With rSCAN, we obtain for ZrPdSi (Pnma, orthorhombic) (remark: doubtful: it includes the strain energy of another functional's geometry) a formation energy of -1.05 eV/atom.

With SevenNet-0 (machine-learned potential), we obtain for Zr2NiS4 (Cm) (-1.5% uniaxial strain along [010]) a volume of 19.4 Å³/atom.

Calculations on As4SeS2 (R-3m, rhombohedral) with rVV10 yield a volume of 22.5 Å³/atom.

Calculations on HfV2C2 (Immm, orthorhombic) with hybrid DFT (HSE06) yield a density of states within about 0.2 eV of the Fermi level of 0.243 states/eV per atom.

With PBE0, we obtain for bismuthinite (Bi2S3) a calculated band gap of 2.70 eV. In the lab, Bi2S3 (Pnma) shows a band gap of 1.3 eV (orthorhombic).

With GFN1-xTB (tight binding), we obtain for alpha-Sn a bulk modulus of 59 GPa. Measurements on it find a bulk modulus of 43 GPa (diamond cubic (alpha)).

With HSE06+D3, we obtain for GeH3Cl (Cmc2_1, orthorhombic) (4 GPa) a volume of 12.9 Å³/atom.

With HISS, we obtain for ordered CrTa0.5Nb0.5C2 (P2/m, monoclinic) a density of states within about 0.4 eV of the Fermi level of 0.130 states/eV per atom, a spin polarisation near the Fermi level of 14.26 % and a largest spin moment on one atom of 2.609 μB.

Calculations on Ti3Pd2PtIn3 (P-62m, hexagonal) (+1.2% [0001] uniaxial strain) with PBEsol+DMFT yield a largest lasting moment of a d shell in the paramagnet of 0.452 μB, a largest instantaneous moment of a d shell of 1.686 μB and a mass enhancement of the quasiparticles of 1.497.

With PET-OMat-S (machine-learned potential), we obtain for Mg2HgS2Te (I-4m2, tetragonal) (remark: without LO-TO splitting) a highest zone-center phonon frequency of 321 cm-1.

With HSE06+D3(BJ), we obtain for TiSn3S8 (P3m1, trigonal) (+1% [1-100] uniaxial strain) a calculated smallest direct gap of 1.438 eV.

With DFT (PBEsol), we obtain for V2Co (P-3m1, trigonal) a density of states within about 0.2 eV of the Fermi level of 1.106 states/eV per atom, a spin polarisation near the Fermi level of 45.72 % and a largest spin moment on one atom of 0.709 μB.

With PBEsol+SOC, we obtain for NpSi (P2_1/m, monoclinic) (+4.5% (100) biaxial strain, out-of-plane dimension fixed) a net magnetic moment of 0.00 μB/atom.

With PET-MAD-S 1.6+D3(BJ) (machine-learned potential), we obtain for FrCsNaSb (P-3m1, trigonal) a formation energy of -0.54 eV/atom.

With DFT (PBEsol), we obtain for IrSn2 (Fm-3m, cubic) (biaxially strained by -1.5% in the (110) plane) a density of states within about 0.2 eV of the Fermi level of 0.418 states/eV per atom, a mean Fermi velocity of 7.546 10⁵ m/s, an energy relative to the unstrained cell of 4.729 meV/atom and a mean in-plane stress, positive in tension of -2.496 GPa.

Calculations on Ag8Ge (I4/mmm, tetragonal) with HSE12 yield a volume of 17.7 Å³/atom.

Calculations on Ta4Os2NiPdSn4 (I-4, tetragonal) (+3% (001) biaxial strain, out-of-plane dimension fixed) with DFT (r2SCAN) yield an energy relative to the unstrained cell of 40.02 meV/atom and a mean in-plane stress, positive in tension of 10.22 GPa.

Calculations on ordered ScGa2Al0.5In0.5O6 (C2, monoclinic) (-2% [100] uniaxial strain) with GLLB-SC (remark: doubtful: the differences between the cells may be largely numerical noise or rounding) yield a hole mass (harmonic mean over directions) of 2.829 m_e.

With hybrid DFT (HSE06), we obtain for IrNiFe2Ag3 (Cm, monoclinic) a net magnetic moment of 1.20 μB/atom.

Calculations on Bi5As4Se (Immm, orthorhombic) (in the Bi5As4Te lattice) with DFT (r2SCAN) yield a mean distance to the nearest neighbour of 2.951 Å and a mean distance from the Se site to its 6 nearest neighbours of 3.150 Å.

With hybrid DFT (HSE06), we obtain for TlInF6 (R-3, rhombohedral) (remark: doubtful: it relaxed to a cell whose proportions differ from the given one's by over 8%) a calculated smallest direct gap of 4.562 eV and a hole mass (harmonic mean over directions) of 1.307 m_e.

With DFT (LDA), we obtain for CdMnTe2 (Cm, monoclinic) (biaxially strained by +1% in the (001) plane) a net magnetic moment of 0.00 μB/atom.

Calculations on WInO4 (Cmmm, orthorhombic) (+1% [010] uniaxial strain) with DFT (r2SCAN) yield a volume of 12.2 Å³/atom.

Calculations on Ga2S3 (R-3m, rhombohedral) with PET-OMAD-S+D3(BJ) (machine-learned potential) yield a volume of 17.6 Å³/atom. In the lab, Ga2S3 (Cc) shows a volume of 21.34 Å³/atom (294 K, diffraction).

Calculations on Sr3Li4Si2 (C2/m, monoclinic) with optB88-vdW (remark: doubtful: it includes the strain energy of another functional's geometry) yield a formation energy of -0.28 eV/atom.

Calculations on Lu2Cu2S5 (P4_2/m, tetragonal) with DFT (PBEsol) yield a volume of 18.8 Å³/atom.

Calculations on Ti3S3Se2Te (P3m1, trigonal) with MS1 (remark: doubtful: it includes the strain energy of another functional's geometry) yield a formation energy of -1.21 eV/atom.

Calculations on β-Ga2Se3 (Cc) (-2% uniaxial strain along [001]) with PET-MAD-S 1.6 (machine-learned potential) yield a volume of 24.9 Å³/atom. In experiments on unstrained Ga2Se3 (Cc), the volume is 24.56 Å³/atom (diffraction).

Calculations on Ni8Zr5Ti3 (I4/mmm) (+1.5% shear strain between [100] and [001]) with EAM (force field) yield an energy relative to the unstrained cell of 0.887 meV/atom and a shear stress of 1.264 GPa.

With DFT (LDA), we obtain for SrGeTe2 (P4/mmm, tetragonal) (remark: doubtful) a hole mass (harmonic mean over directions) of 0.400 m_e.

With DFT (LDA), we obtain for RuF2Cl2 (Cmmm) (remark: not the ground state) a calculated band gap of 0.00 eV.

With DFT (r2SCAN), we obtain for SrLa3Te4 (Cmmm, orthorhombic) a lattice constant a of 9.261 Å, a lattice constant b of 13.06 Å, a lattice constant c of 4.605 Å, a density of 6.051 g/cm³ and a mean distance to the nearest neighbour of 3.260 Å.